## beta-silicon nitride
r²SCAN results
remark: doubtful: it includes the strain energy of another functional's geometry
E$_{f}$: -1.28 eV atom⁻¹
observed: formation enthalpy -1.226 eV/atom (powder, 298.15 K, fluorine combustion calorimetry)

## CdNiSeTe in Cm
GGA-PBEsol results
mean Ni-site bond distance (CN = 4): 2.425 angstrom

## Rb$_{4}$CuPBr$_{3}$ in P-6m2, at a pressure of 0.5 GPa
GGA-PBE results
total magnetic moment per atom: 0.01 μB/atom

## IrO2 in P42/mnm
WC results
DOS near E$_{F}$ (about ±0.2 eV): 0.482 states/eV per atom